crystal; symmetry; case; theory; remark; result; measured
CsKLi2Se2; P4mm; -; GGA-PBEsol; -; static k value 8.8; -
LiNbSe3; R3c; -; r2SCAN0; -; calculated smallest direct gap 2.169 eV; -
CaLa2Zn; P4/mmm, No. 123; +0.8% (100) biaxial strain; r²SCAN; -; lowest zone-center optical phonon frequency (negative if imaginary) 66.06 1/cm; -
Ca2RuRhN2; Pmmm, No. 47; -; PET-MAD-S 1.6 (machine-learned potential); -; max. Γ phonon freq. (computed cell) 831.4 1/cm; -
Y6Zn3Al2Ga; Immm, No. 71; -; GGA-PBEsol; -; "DOS within ~0.4 eV of E_F 0.642 states/eV per atom; G_Hill 42.29 GPa; E_Hill 105.5 GPa; max. Γ phonon freq. (computed cell) 259.9 1/cm; energy of mixing ΔE_mix (reference states: Y2ZnAl and Y2ZnGa, both in space group Fm-3m) -1.275 meV per atom; Poisson's ratio (Voigt–Reuss–Hill average) 0.247"; -
Al3GaN3P; Cm, No. 8; -; r2SCAN+D3(BJ)-ATM; doubtful; harmonic mean of the directional hole effective masses 0.415 mₑ; -
HgMg3Se3Te; P3m1, No. 156; +2.4% equibiaxial strain in (11-20), other strain components zero; PET-OMat-S+D3(BJ) (machine-learned potential); -; lowest zone-center optical phonon frequency (negative if imaginary) 24.83 1/cm; -
rock-salt TaC; Fm-3m; -1% biaxial strain in the (110) plane; AM05; -; cell volume per atom 10.8 Å³/atom; unstrained TaC (Fm-3m): volume = 11.04 Å³/atom (diffraction)
MgZn2S3; I-4m2; +2.25% shear strain between [001] and [110]; PBEsol on HSE06 bands + SOC; doubtful; "one-third of the trace of the electron mobility tensor at 300 K 338.6 cm² V⁻¹ s⁻¹; orientation-averaged mobility of holes at 300 K 34.79 cm² V⁻¹ s⁻¹"; -
RbHBrI; Pm, No. 6; -; GGA-PBEsol; -; "lowest zone-center optical phonon frequency (negative if imaginary) 31.58 1/cm; relative permittivity ε_r (electronic contribution, averaged over directions) 2.757; mean long-wavelength refractive index 1.661"; -
Y6O; P-31m, No. 162; -; r²SCAN; -; "ab-plane electron-phonon resistivity at 300 K 145.0 μΩ cm; phonon-limited resistivity along the c axis at 300 K 46.69 μΩ cm; e-ph coupling constant 0.646; electron mean free path at 300 K 1.885 nm"; -
SrMg5P4; P-3m1, No. 164; -; SG4; -; "elastic modulus C13 33.01 GPa; elastic modulus C33 102.4 GPa; elastic modulus C44 40.61 GPa; Poisson's ratio (Voigt–Reuss–Hill average) 0.259; v_L (polycrystal) 6.409 km s⁻¹; transverse sound velocity v_t of the polycrystalline aggregate 3.657 km s⁻¹"; -